LaCuGa3 (I4mm): theory against experiment

### Volume
| source | value | notes |
|---|---|---|
| r2SCAN | 19.06 Å³/atom | calculated |
| MACE-MPA-0 (machine-learned potential) | 19.59 Å³/atom | calculated |
| PBE | 19.55 Å³/atom | calculated |
| LDA | 18.21 Å³/atom | calculated |
| WC | 18.78 Å³/atom | calculated |
| PBEsol | 18.55 Å³/atom | calculated |
| lab | 19.17 Å³/atom | 293 K, diffraction |

### Lattice constant a
| source | value | notes |
|---|---|---|
| PBEsol | 4.249 Å | calculated |
| r2SCAN | 4.284 Å | calculated |
| lab | 4.284 Å | 293 K, diffraction |

### Debye temperature
| source | value | notes |
|---|---|---|
| r2SCAN | 327 K | calculated |
| lab | 328 K | powder, calorimetric, heat capacity |